formula  space group  case  functional  remark  result  expt.
PbCd3Se2Te2  Cm  -  PBEsol  -  volume 26 Å³ per atom  -
orthorhombic In2GaBSb4  Pmm2  -  r2SCAN+SOC  -  density of states within about 0.4 eV of the Fermi level 0.069 states/eV per atom  -
hexagonal CsPbCO3F  P-6m2  -  r2SCAN  -  lowest optical phonon at the zone centre (negative if imaginary) -97.45 cm⁻¹; mean electronic relative permittivity 3.157; long-wavelength refractive index (mean over directions) 1.777; birefringence (extraordinary less ordinary index) -0.139  -
orthorhombic LaAlTa2O8  Imm2  -  PBEsol  -  calculated smallest direct gap 3.237 eV  -
cinnabar-type cadmium telluride  -  -  Stillinger-Weber (force field)  without LO-TO splitting  highest zone-center phonon frequency 142 cm⁻¹  CdTe (F-43m): highest zone-centre phonon = 141 cm⁻¹ (Raman scattering)
hexagonal Nb4ZnC2P  P-6m2  -  MS0  -  density of states within about 0.2 eV of the Fermi level 0.297 states/eV per atom  -
Zr5Pt3  P-4m2  -  EAM (force field)  without LO-TO splitting  highest zone-center phonon frequency 301 cm⁻¹  -
orthorhombic Sr4SeTe3  Cmmm  in the unit cell of Ca4SeTe3  HSE06  -  calculated band gap 2.0 eV  -
SrSbO3  R-3  -  SevenNet-l3i5 (machine-learned potential)  doubtful: the cell is unstable against strain in DFT  shear modulus (Hill average) 41.55 GPa; Young's modulus (Hill average) 111.7 GPa; elastic constant C11 199.7 GPa; elastic constant C12 103.3 GPa; elastic constant C13 76.74 GPa; elastic constant C33 170.7 GPa  -
D019 Ti3In  P63/mmc  -  HSE06  -  volume 18 Å³ per atom  -
trigonal InAl3N2As2  P3m1  sheared by +3.6% between the [1-100] and [11-20] axes  HSE12s  -  calculated band gap 0.0 eV  -
Al2InGa2As5  Cm  +2.4% biaxial strain in the (010) plane  HSE06  without LO-TO splitting  highest zone-center phonon frequency 349 cm⁻¹  -
orthorhombic MgRhZn  Amm2  biaxial ε_∥ = +3%, (100) plane  r2SCAN  -  density of states within about 0.2 eV of the Fermi level 0.245 states/eV per atom; energy relative to the unstrained cell 17.33 meV/atom; mean in-plane stress, positive in tension 5.899 GPa  -
trigonal GaAlAsSb  P3m1  -  TASK  -  hole mass (harmonic mean over directions) 0.207 m_e  -
hexagonal MgSn5  P-62m  +2.25% uniaxial deformation along [0001]  LDA  doubtful  energy relative to the unstrained cell 2.738 meV/atom  -
rhombohedral Na7TaO6  R3  -  PBEsol  -  elastic constant C33 102.4 GPa; elastic constant C44 39.45 GPa; Poisson's ratio (Hill average) 0.408  -